rhombohedral Sr<sub>2</sub>CuO<sub>2</sub>Br in R-3m, no. 166
functional: DFT-r2SCAN
volume: 22.3 Å³ per atom
measured: volume 22.21 Å³/atom (diffraction)

hexagonal AgCuSc<sub>2</sub>O<sub>4</sub> in P-6m2, no. 187, temperature: 300 K
functional: DFT-r2SCAN
lattice thermal conductivity within one 100 nm grain (a): 11 W/(m K)
lattice thermal conductivity within one 100 nm grain (b): 11 W/(m K)
lattice thermal conductivity within one 100 nm grain (c): 13 W/(m K)

monoclinic Sr<sub>3</sub>Sc<sub>2</sub>Bi<sub>4</sub> in C2/m, no. 12, p-type conduction
functional: HSE06 + SOC
Seebeck coefficient at 600 K (doping 1e+18 per cm³): 313 μV/K
Seebeck coefficient at 600 K (doping 1e+19 per cm³): 374 μV/K
Seebeck coefficient at 600 K (doping 1e+20 per cm³): 203 μV/K
Seebeck coefficient at 600 K (doping 1e+21 per cm³): 62 μV/K

Sr2YSbO6 in P21/c, holes
functional: r2SCAN + SOC
remark: The holes are so heavy that they may hop rather than move in bands, which the calculation assumes
Seebeck coefficient at 300 K (doping 1e+18 per cm³): 804 μV/K
Seebeck coefficient at 300 K (doping 1e+19 per cm³): 606 μV/K
Seebeck coefficient at 300 K (doping 1e+20 per cm³): 408 μV/K
Seebeck coefficient at 300 K (doping 1e+21 per cm³): 213 μV/K